First-principles data

When a 2D sheet of MgSn5O6 (#25) (1 monolayer) is calculated with MACE-MPA-0+D3(BJ) (machine-learned potential), the energy of formation is -1.50 eV/atom. When the neutral Hg(Ge) defect in Hg2GeO4 (#70) (28-atom supercell) is calculated with PBE+D3(BJ), the mean outward shift of the defect site's first shell of neighbours is 0.435 Å and the largest shift of a host atom is 0.546 Å. We ran DFT (PBEsol) on the N(C) defect in Ag2Mg2CO (#160) (biaxially strained by -0.8% in the ordered crystal's own (0001) plane, 1 out of 4) and found that its substitution energy is -2.87 eV. We ran MACE-MPA-0 (machine-learned potential) on CrB-type ZrNi and found that its volume is 16.8 Å³/atom. When it is measured, the volume is 16.65 Å³/atom (diffraction). We ran DFT (PBE) on BaSr3F4Cl4 (#107) and found that its energy of formation is -3.26 eV/atom. When the (010) surface of α-V2O5 (Pmmn) (17.3 Å film) is calculated with DFT (PBE) (remark: doubtful: it includes the strain energy of another functional's geometry), the surface energy is 0.47 J/m2. We ran PET-OMAD-S (machine-learned potential) on the neutral H(i) defect in MgCdZnO3 (#8) (36-atom simulation cell, with respect to the elemental phases) and found that its defect formation energy is 0.48 eV. When CdZnSe2 (#160) is calculated with Stillinger-Weber (force field), the volume is 25.1 Å³/atom. When GeSiO4(100) (#4) (4.3 Å thin film) is calculated with MS2, the theoretical smallest direct gap is 4.851 eV. When the neutral v(Ge) defect (next to 1 C) in Ge3C (#160) (germanium-rich, 28 atoms/cell) is calculated with MACE-MPA-0 (machine-learned potential), the defect formation energy is 0.01 eV. We ran SevenNet-l3i5 (machine-learned potential) on Ti2HfCN2 (P-3m1) and found that its elastic constant C44 is 155.4 GPa, its Poisson's ratio (Hill average) is 0.244, its longitudinal speed of sound in a polycrystal is 7.170 km/s, its transverse speed of sound in a polycrystal is 4.174 km/s and its elastic Debye temperature is 627.1 K. When K4MnZnTe4 (#23) is calculated with DFT (PBE), the density is 3.531 g/cm³, the mean distance to the nearest neighbour is 3.066 Å, the lattice constant a is 6.973 Å, the lattice constant b is 7.450 Å, the lattice constant c is 14.25 Å and the mean distance from Mn to its 4 nearest neighbours is 2.748 Å. We ran rev-vdW-DF2 on the neutral In(i) defect in MgIn2Se4 (#166) (28-atom simulation cell, with respect to the elemental phases) and found that its defect formation energy is 1.39 eV. When a neutral Au-on-Pt antisite (next to 12 Pt) in Pt7Au (Fm-3m) (32-atom cell) is calculated with DFT (PBEsol), the mean outward shift of the defect site's first shell of neighbours is 0.017 Å and the largest shift of a host atom is 0.017 Å. When WMo(001) (#11) (10.3 Å thin film) is calculated with DFT (r2SCAN) (remark: doubtful: it includes the strain energy of another functional's geometry), the surface energy is 3.60 J/m2. We ran DFT-LDA on KLi4NbO5 (#2) and found that its volume is 10.2 Å³/atom.